DFT results

MACE-MPA-0 (machine-learned potential) gives lead metaniobate (PbNb2O6) (space group C2/m, No. 12) (biaxially strained by +1.5% in the (001) plane) a volume of 15.8 Å³ per atom. Experimentally, unstrained PbNb2O6 (R3m) has a volume of 13.62 Å³/atom (diffraction).

MACE-MPA-0 (machine-learned potential) gives NbV7Ru4 (space group Cm, No. 8) a volume of 13.9 Å³ per atom.

r²SCAN+D4 gives InGa3As2Sb2 (space group Amm2, No. 38) (at p = 6 GPa) a volume of 24.7 Å³ per atom.

mBEEF predicts that AlScIn2N4 (space group P2/m, No. 10) has a volume of 11.3 Å³ per atom.